{"compound": "Rb2CrCl4", "space_group": "No. 139", "method": "HSE", "remark": "doubtful", "theoretical bandgap [eV]": 1.2}
{"compound": "Sc2InAlN4", "space_group": "No. 166", "method": "PET-OMAD-S (machine-learned potential)", "remark": "without LO-TO splitting", "highest-frequency Γ mode without LO–TO splitting [cm-1]": 666}
{"compound": "YAgSeTe", "space_group": "No. 166", "method": "r2SCAN+SOC", "ΔEf [eV atom⁻¹]": -1.2}
{"compound": "YLuRu4Ge2Si2", "space_group": "No. 38", "method": "HISS+SOC", "V/N [Å^3/atom]": 17}
{"compound": "2H-SiC", "space_group": "No. 186", "system": "+1.6% uniaxial strain along [1-100]", "method": "PET-OMat-S (machine-learned potential)", "V/N [Å^3/atom]": 11, "experiment": "unstrained SiC (P63mc): volume = 10.34 Å³/atom (diffraction)"}
{"compound": "TiIn4N5", "space_group": "No. 119", "method": "HSE", "electronic density of states near the Fermi level (within about 0.2 eV) [states/eV per atom]": 0.143}
{"compound": "Zn4S2SeTe", "space_group": "Pm", "method": "HSE", "theoretical bandgap [eV]": 2.0}
{"compound": "Ag5Cu", "space_group": "No. 123", "method": "r²SCAN", "remark": "without LO-TO splitting", "highest-frequency Γ mode without LO–TO splitting [cm-1]": 188}
{"compound": "wurtzite CdS", "space_group": "P63mc", "system": "-0.5% uniaxial strain along [1-100]", "method": "HSE", "theoretical lowest direct bandgap [eV]": 1.970, "experiment": "unstrained CdS (P63mc): band gap = 2.58 eV (at 1.3 K)"}
{"compound": "CsK2At3", "space_group": "No. 164", "method": "r²SCAN", "V/N [Å^3/atom]": 53}
{"compound": "NaAgPtF6", "space_group": "P312", "method": "DFT-LDA", "remark": "doubtful", "mh* (harmonic average over directions) [m_e]": 4.395}
{"compound": "Ga4AlP4As", "space_group": "No. 44", "system": "+1.6% biaxial strain in the (010) plane", "method": "r²SCAN", "min. optical phonon freq. at Γ (imag. as negative) [cm-1]": 72.43, "relative permittivity εr (electronic contribution, averaged over directions)": 9.424, "static refractive index n(0) averaged over directions": 3.070}
{"compound": "BiGaO3", "space_group": "No. 54", "system": "-1.2% uniaxial strain along [001]", "method": "GGA-PBEsol", "strain energy [meV per atom]": 0.395, "axial stress under uniaxial loading (tensile positive) [GPa]": -0.763}
{"compound": "CdZnAl4O8", "space_group": "R3m", "method": "Hartree-Fock", "V/N [Å^3/atom]": 10}
{"compound": "CaAgYZn", "space_group": "P4mm", "method": "r²SCAN", "average Fermi velocity [10⁵ m/s]": 4.272, "direction-averaged Drude plasma frequency [eV]": 3.852, "Drude ħω_p (ab-plane component) [eV]": 4.110, "bare c-axis plasma frequency ωp,c [eV]": 3.275, "direction-averaged resistivity scaling figure of merit (ρ0λ) [10⁻¹⁶ Ω m²]": 16.30, "in-plane ρλ product [10⁻¹⁶ Ω m²]": 14.70}
{"compound": "BaSrCaWO6", "space_group": "F-43m", "method": "DD-r2SCANH", "theoretical lowest direct bandgap [eV]": 5.163}